Simulation summary

Rb4Sn2Te7 (rubidium tin telluride) [C2, monoclinic] by r2SCAN+rVV10 → shear modulus 6 GPa, Young's modulus 17 GPa
Ba2LuGaSe5 (barium lutetium gallium selenide) [Cmc21, orthorhombic] by HSE → formation energy -1.84 eV per atom
ScInS2 (scandium indium sulfide) [R-3m, rhombohedral] by G0W0 from r2SCAN (with r2SCAN's spin-orbit coupling added) → calculated least direct gap by G0W0 with spin-orbit coupling 2.58 eV, calculated excess of the least direct gap over the band gap by G0W0 with spin-orbit coupling 1.43 eV
La2HfTe5 (lanthanum hafnium telluride) [Pnma, orthorhombic] by HSE → calculated least direct gap 0.88 eV, calculated band gap with spin-orbit coupling 0.62 eV
strontium peroxide [I4/mmm, tetragonal], compare: structure by LDA against the same structure relaxed again → energy in LDA above the lower structure in its try's report 16 meV per atom
AlGeLaO6Sr [P4mm, tetragonal], (101) surface plane by GGA-PBEsol → surface energy 1.40 J/m²
Cr2Hf2O16ReV [P-1, triclinic] by r2SCAN+rVV10 → bulk modulus 32 GPa
AlCu16Ge7PrS32Zn7 [Cm, monoclinic] by B3LYP → formation energy -0.67 eV per atom
ZnAl3SnN5 (zinc aluminum tin nitride) [I-4, tetragonal], (111) surface plane by r²SCAN (remark: may be polar) → surface energy 2.37 J/m²
Ac4Al3CrO12 (actinium aluminum chromium oxide) [Im-3m, cubic] by HSE → calculated band gap 5.01 eV
BrMg2N [Pna21, orthorhombic] by r²SCAN → bulk modulus 57 GPa
GeMn4Sb [P4mm, tetragonal] by r²SCAN → volume 17.3 Å³ per atom
delafossite silver gallium oxide [R-3m, rhombohedral] by HSE06+D3 → volume 11.7 Å³ per atom; vs lab value: AgGaO2 (Pna21): volume 13.59 Å³/atom (293 K, diffraction)
ClRhSe [R3m, rhombohedral] by r2SCAN+rVV10 → magnetic moment 0.00 μB per atom
BaNiO2 (barium nickel oxide) [Cmcm, orthorhombic] by r²SCAN → shear modulus 31 GPa, Young's modulus 82 GPa
alpha-bismuth tetratitanate by r2SCAN+rVV10 → shear modulus 70 GPa, Young's modulus 178 GPa